* In₅AlP₄Sb₂ [Pmm2, No. 25]: DFT-HSE06 calculated maximum bandgap in the neighbourhood of the Fermi energy 0.750 eV, calculated HOMO-LUMO energy gap ΔE_HL 0.750 eV
* LaFe₂PN [Cmcm, No. 63]: DFT-r2SCAN K_0 182 GPa
* wurtzite-derived MgGeN₂: DD-RSH-CAM calculated maximum bandgap in the neighbourhood of the Fermi energy 4.918 eV, calculated HOMO-LUMO energy gap ΔE_HL 4.918 eV [experiment: MgGeN2 (Pna21): band gap 4.28 eV (film, optical transmittance)]
* (101̄0)-oriented NiWP₂ surface [P6₃/mmc, No. 194], 5.7 Å film: r2SCAN+rVV10 workfunction 5.03 eV
* WPt₃Cu₂ [P4/mmm, No. 123]: DFT-r2SCAN DOS near E_F (about ±0.2 eV) 0.546 states/eV per atom
* K2BC3N3 [Fdd2], (010) surface, 10.0 Å film: DFT-PBEsol surface energy per unit area 0.19 J/m^2
* CeAu₄ZnGa [I4̄m2, No. 119]: DFT-PBEsol (remark: doubtful) DOS near E_F (about ±0.4 eV) 1.487 states/eV per atom
* HfSnPtSe₆ [Cm, No. 8], 2D sheet, 2 layers: HSE06+D3 VBM depth below vacuum 6.15 eV
* LiMn3S4F2 [P-3m1], Ge substituting for Mn (next to 3 F and 3 S), 1 in 9: rVV10 DOS near E_F (about ±0.4 eV) 0.324 states/eV per atom, spin polarisation near the Fermi level 54.05 %, total spin magnetic moment of the cell 30.91 μ_B, maximum local spin moment 4.033 μ_B
* ICl [Cm], Br substituting for Cl (2-fold site), 1 in 16: rVV10 (remark: doubtful: it relaxed to a cell whose proportions differ from the given one's by over 8%) substitution energy E_sub 0.05 eV
* YCo₂Si₂ [I4/mmm, No. 139], germanium replacing silicon (Ge_Si), 25% Ge: DFT-r2SCAN lattice parameter along the a axis 3.872 Å, unit-cell edge length c 9.801 Å, mean distance between the dopant and its 5 nearest neighbours 2.367 Å, lattice volume change on a per-atom basis 1.802 %
* Y₂CoAl [P4/mmm, No. 123]: OFR2 (remark: doubtful: it includes the strain energy of another functional's geometry) formation energy from the elements -0.35 eV/atom